Computed values

- Cs2SnGeI6 in P4/m, -3% uniaxial strain along [100]: HSE06@PBE calculated minimum direct band gap 0.626 eV [measured: Cs2SnGeI6 (alloy, R3m): band gap = 1.5 eV (film, optical absorption)]
- Ta2O5 in Cmmm: rev-vdW-DF2 hole effective mass (harmonic mean over directions) 2.028 mₑ